| Compound | Symmetry | Case | expt. | Method | Theoretical minimum direct band gap [eV] |
|---|---|---|---|---|---|
| Tl3TeBr | C2/m | +3% biaxial strain in the (100) plane | - | HSEsol | 0.966 |
| SrZnO2 (strontium zinc oxide) | R-3m | - | SrZnO2 (Pnma): band gap = 3.95 eV (nanostructure, optical absorption edge) | LC-ωPBE | 9.892 |
| ordered Hg0.5Zn0.5Se0.5S0.5 | Cc | +2.4% uniaxial strain along [010], other dimensions held | - | DSH | 1.409 |
| Y3CuSnSe7 (yttrium copper tin selenide) | P63 | on the lattice of La3CuSnSe7 | - | DD-RSH-CAM | 2.668 |
| ordered InSbS1.5Se1.5 | R3m | +1% biaxial strain in the (0001) plane | - | r2SCAN+D3(BJ) | 1.210 |
| ordered Ge0.6Si0.4 | Imm2 | - | - | HISS | 1.139 |
| Cs2ScO6Cl | Fm-3m | - | - | HSE06 | 1.842 |
| RbNa2TaSe4 (rubidium sodium tantalum selenide) | I-42m | at 8 GPa | - | r2SCAN | 2.165 |
| LaCuSe2 (lanthanum copper selenide) | Pmma | - | - | r2SCAN | 0.660 |
| Ga2AlBN4 | P-42m | +2.25% shear strain between [100] and [001] | - | PBEsol | 2.867 |
| Cd6S5Se | P3m1 | - | - | B3PW91 | 2.060 |
| BaKAuF6 | C2 | - | - | HSE06 | 3.701 |